{"formula": "MgLi2SnTe4", "sg": "I-4", "xc": "DFT (r2SCAN)", "calculated energy band gap [eV]": 1.6}
{"formula": "tetragonal NbBiO₅", "sg": "P4/n, No. 85", "xc": "RS-DDH", "calculated minimum vertical band gap [eV]": 2.266}
{"formula": "orthorhombic InAl₄SbAs₄", "sg": "Imm2, No. 44", "case": "under biaxial strain of +1.5% in the (001) plane, other dimensions fixed", "xc": "TM", "E_strain [meV/atom]": 5.138, "mean biaxial stress (tension positive) [GPa]": 2.149}
{"formula": "trigonal Cd₃ZnS₃Te", "sg": "P3m1, No. 156", "case": "under biaxial strain of +3% in the (0001) plane, other dimensions fixed", "xc": "DFT (r2SCAN)", "mean NN distance [Å]": 2.546, "shortest Zn–neighbor distance in the first coordination shell [Å]": 2.344, "distance from zinc to the furthest atom in its first coordination sphere [Å]": 2.562}
{"formula": "CoPt3Si8", "sg": "Pm-3m", "xc": "DFT (LDA)", "V/N [Å³/atom]": 15}
{"formula": "Ca5VO6", "sg": "C2/m", "xc": "DFT-PBEsol", "remark": "not the ground state", "V/N [Å³/atom]": 13}
{"formula": "YTaN2O", "sg": "Pmc21", "xc": "PET-OMat-S (machine-learned potential)", "frequency of the lowest Γ-point optical mode (negative values denote imaginary frequencies) [cm-1]": 85.74}
{"formula": "cubic KTaO₃", "case": "[110] axis strained uniaxially by +0.5%", "expt.": "unstrained KTaO3 (Pm-3m): thermal conductivity = 13.1 W/(m K) (300 K)", "xc": "PET-OMat-S (machine-learned potential)", "mean κ_lat (T = 300 K) [W/mK]": 9.198, "Tr(κL)/3 at room temperature with zero isotopic mass variance [W/mK]": 9.243}
{"formula": "Hg2Mg3S3Te2", "sg": "R3m", "xc": "hybrid DFT (HSE06)", "calculated minimum vertical band gap [eV]": 0.327, "direction-averaged hole mass mh (harmonic mean) [mₑ]": 0.266}
{"formula": "hexagonal Zr₄C₂AsSe", "sg": "P6̄m2, No. 187", "xc": "AM05", "remark": "doubtful: it includes the strain energy of another functional's geometry", "formation energy per atom [eV atom⁻¹]": -1.2}
{"formula": "hexagonal BaCdGe", "sg": "P6₃/mmc, No. 194", "xc": "r2SCAN+rVV10", "near-Fermi-level density of states (DOS, window half-width ≈ 0.2 eV) [states/eV per atom]": 0.132}
{"formula": "Al2CS", "sg": "P-4m2", "case": "at 3 GPa", "xc": "PET-OMat-S (machine-learned potential)", "V/N [Å³/atom]": 15}
{"formula": "trigonal HgBiSb", "sg": "P3m1, No. 156", "xc": "DFT-PBEsol", "near-Fermi-level density of states (DOS, window half-width ≈ 0.4 eV) [states/eV per atom]": 0.378, "highest phonon frequency at q = 0 for the cell used in the calculation [cm-1]": 126.1, "enthalpy of mixing ΔH_mix from the P3̄m1 end members HgSb₂ and HgBi₂ [meV/atom]": 0.889}
{"formula": "tetragonal Mn₂InGe", "sg": "P4/mmm, No. 123", "xc": "DFT-PBEsol", "near-Fermi-level density of states (DOS, window half-width ≈ 0.2 eV) [states/eV per atom]": 0.593, "Fermi velocity averaged over the Fermi surface [10⁵ m/s]": 3.094, "spin polarization near the Fermi level [%]": -18.46, "arithmetic mean of the Voigt and Reuss shear moduli [GPa]": 63.86, "Young's modulus (Voigt–Reuss–Hill average) [GPa]": 164.8, "elastic modulus C11 [GPa]": 236.9}
{"formula": "hexagonal AgCuAl₂O₄", "sg": "P6̄m2, No. 187", "case": "biaxially strained by -1.2% in the (0001) plane", "xc": "DFT-PBEsol", "frequency of the lowest Γ-point optical mode (negative values denote imaginary frequencies) [cm-1]": 64.26, "mean clamped-ion dielectric constant": 5.918, "long-wavelength index of refraction (isotropic average)": 2.433, "birefringence (ne − no)": -0.254}
{"formula": "hexagonal Ni₃Sn", "case": "+2.4% [11̄00] uniaxial strain, lateral dimensions fixed", "xc": "hybrid DFT (HSE06)", "frequency of the lowest Γ-point optical mode (negative values denote imaginary frequencies) [cm-1]": 94.45}